When In3PAsSb [P3m1, #156] is calculated with PET-MAD-S 1.6 (machine-learned potential), the volume is 29.5 A^3/atom.
We ran mBEEF on BaIrNiCu [R3m] (+1.6% biaxial strain in the (0001) plane) and found that its volume is 21.3 A^3/atom.
When Ti3Pt2NiGa3 [P-62m, #189] is calculated with r2SCAN meta-GGA, the volume is 14.8 A^3/atom.
When AuN2Te [P-1, #2] is calculated with HSE06+D3(BJ), the volume is 25.6 A^3/atom.
We ran HISS+SOC on HgSnAs2 [I-42d, #122] and found that its volume is 27.7 A^3/atom.
We ran DFT-LDA on 3R-AgInO2 and found that its volume is 14.1 A^3/atom. Experimentally, AgInO2 (R-3m) has a volume of 14.63 Å³/atom (diffraction).
When HfSn2GeO8 [Cmm2] is calculated with r2SCAN meta-GGA, the volume is 11.5 A^3/atom.
When CsCuClBr [Cmcm] is calculated with BEEF-vdW, the volume is 32.9 A^3/atom.
We ran r²SCAN+SOC on AuAgIn2O4 [P-6m2] (at 4 GPa) and found that its volume is 14.3 A^3/atom.
We ran GGA-PBEsol on ZrIrRhNi [Pmmm, #47] and found that its volume is 14.3 A^3/atom.
We ran SevenNet-l3i5+D3(BJ) (machine-learned potential) on tetragonal PbTiO3 and found that its volume is 12.9 A^3/atom. As measured, it has a volume of 12.62 Å³/atom (298 K, diffraction).
We ran MACE-MPA-0 (machine-learned potential) on Hf2AlO [P6_3/mmc, #194] and found that its volume is 15.6 A^3/atom.